DFT results

| formula | symmetry | measured | functional | remark | result |
|---|---|---|---|---|---|
| monoclinic ordered CaI₀.₅Cl₁.₅ | Cm | - | HSE06+D3(BJ) | - | shear modulus (Hill average) 9.48 GPa; Young's modulus (Hill average) 24.12 GPa; highest zone-centre vibration of the computed cell 281.0 cm⁻¹; energy of mixing from CaI2 and CaCl2 in the R-3m structure 17.98 meV/atom; Poisson's ratio (Hill average) 0.273 |
| trigonal WVC₂ | P31m | - | PET-OMat-S (machine-learned potential) | - | shear modulus (Hill average) 138.6 GPa; Young's modulus (Hill average) 358.6 GPa; elastic constant C11 445.5 GPa; elastic constant C12 243.5 GPa; elastic constant C13 145.8 GPa; elastic constant C33 651.6 GPa |
| tetragonal BaSrW₂O₈ | I4̄m2 | - | PET-MAD-S 1.6 (machine-learned potential) | - | shear modulus (Hill average) 22.77 GPa; Young's modulus (Hill average) 60.85 GPa; elastic constant C11 115.0 GPa; elastic constant C12 26.32 GPa; elastic constant C13 34.67 GPa; elastic constant C33 140.6 GPa |
| K2Mg3GeP4 | C222 | - | PET-OMat-S (machine-learned potential) | - | shear modulus (Hill average) 11.50 GPa; Young's modulus (Hill average) 29.86 GPa; Poisson's ratio (Hill average) 0.298; longitudinal speed of sound in a polycrystal 4.185 km/s; transverse speed of sound in a polycrystal 2.243 km/s; elastic Debye temperature 254.2 K |
| trigonal Mg₂In₂S₂Se₃ | P3̄m1 | - | PET-OMat-S+D3(BJ) (machine-learned potential) | - | shear modulus (Hill average) 15.26 GPa; Young's modulus (Hill average) 40.00 GPa; elastic constant C11 75.24 GPa; elastic constant C12 33.96 GPa; elastic constant C13 15.54 GPa; elastic constant C33 49.51 GPa |
| Mn9Co2Pt | P-3m1 | - | PET-OMat-S (machine-learned potential) | - | shear modulus (Hill average) 87.28 GPa; Young's modulus (Hill average) 213.0 GPa; highest zone-centre vibration of the computed cell 287.4 cm⁻¹; Poisson's ratio (Hill average) 0.220; longitudinal speed of sound in a polycrystal 5.080 km/s; transverse speed of sound in a polycrystal 3.043 km/s |
| trigonal Cd₂HgSeTe₂ | P3m1 | - | PET-OMAD-S (machine-learned potential) | - | shear modulus (Hill average) 13.91 GPa; Young's modulus (Hill average) 37.69 GPa; elastic constant C11 66.76 GPa; elastic constant C12 34.27 GPa; elastic constant C13 29.01 GPa; elastic constant C33 71.43 GPa |
| tetragonal Ba₄ZnAu | P4/mmm | - | MACE-MPA-0 (machine-learned potential) | - | shear modulus (Hill average) 7.99 GPa; Young's modulus (Hill average) 21.34 GPa; elastic constant C11 30.97 GPa; elastic constant C12 22.73 GPa; elastic constant C13 11.13 GPa; elastic constant C33 43.63 GPa |
| CsRbSc2O4 | P-6m2 | - | MACE-MPA-0 (machine-learned potential) | - | shear modulus (Hill average) 52.46 GPa; Young's modulus (Hill average) 133.0 GPa; elastic constant C11 207.9 GPa; elastic constant C12 67.99 GPa; elastic constant C13 36.49 GPa; elastic constant C33 169.8 GPa |
| rutile SnO2 | P42/mnm | shear modulus 101 GPa (single crystal, Voigt-Reuss-Hill average of ultrasonic elastic constants), Young's modulus 263 GPa (298 K), C11 261.7 GPa (single crystal), C12 177.2 GPa (cassiterite (rutile structure), 298 K), C13 155.5 GPa (single crystal), C33 449 GPa (single crystal, ultrasonic pulse superposition) | PBEsol | - | shear modulus (Hill average) 87.08 GPa; Young's modulus (Hill average) 226.7 GPa; elastic constant C11 227.9 GPa; elastic constant C12 161.6 GPa; elastic constant C13 142.6 GPa; elastic constant C33 402.0 GPa |
| Cu2InGaO4 | C2/m | - | PET-OMAD-S (machine-learned potential) | - | shear modulus (Hill average) 43.61 GPa; Young's modulus (Hill average) 118.8 GPa; Poisson's ratio (Hill average) 0.362; longitudinal speed of sound in a polycrystal 5.633 km/s; transverse speed of sound in a polycrystal 2.619 km/s; elastic Debye temperature 380.8 K |
| trigonal Cd₆SSe₂Te₃ | P3m1 | - | Stillinger-Weber (force field) | - | shear modulus (Hill average) 24.89 GPa; Young's modulus (Hill average) 63.67 GPa; elastic constant C11 81.31 GPa; elastic constant C12 32.07 GPa; elastic constant C13 29.12 GPa; elastic constant C33 88.85 GPa |
| Al4Se5S | P1 | - | PET-OMAD-S+D3(BJ) (machine-learned potential) | - | shear modulus (Hill average) 25.19 GPa; Young's modulus (Hill average) 62.58 GPa; highest zone-centre vibration of the computed cell 431.3 cm⁻¹; energy of mixing from Al2Se3 and Al2S3 in the Cc structure 2.908 meV/atom; Poisson's ratio (Hill average) 0.242; longitudinal speed of sound in a polycrystal 4.343 km/s |
| hexagonal W₄AlC₂As | P6̄m2 | - | MACE-MPA-0 (machine-learned potential) | doubtful: the cell is unstable against strain in DFT | shear modulus (Hill average) 89.61 GPa; Young's modulus (Hill average) 234.1 GPa; elastic constant C11 319.2 GPa; elastic constant C12 119.6 GPa; elastic constant C13 163.3 GPa; elastic constant C33 282.9 GPa |
| rhombohedral CsKRbBiF₆ | R3 | - | PBEsol | - | shear modulus (Hill average) 10.27 GPa; Young's modulus (Hill average) 27.11 GPa; elastic constant C11 46.28 GPa; elastic constant C12 25.20 GPa; elastic constant C13 17.85 GPa; elastic constant C33 26.18 GPa |
| tetragonal Rb₂SeO₂F₄ | I4/mmm | - | SevenNet-0 (machine-learned potential) | - | shear modulus (Hill average) 8.28 GPa; Young's modulus (Hill average) 21.32 GPa; Poisson's ratio (Hill average) 0.288; longitudinal speed of sound in a polycrystal 2.813 km/s; transverse speed of sound in a polycrystal 1.534 km/s; elastic Debye temperature 191.7 K |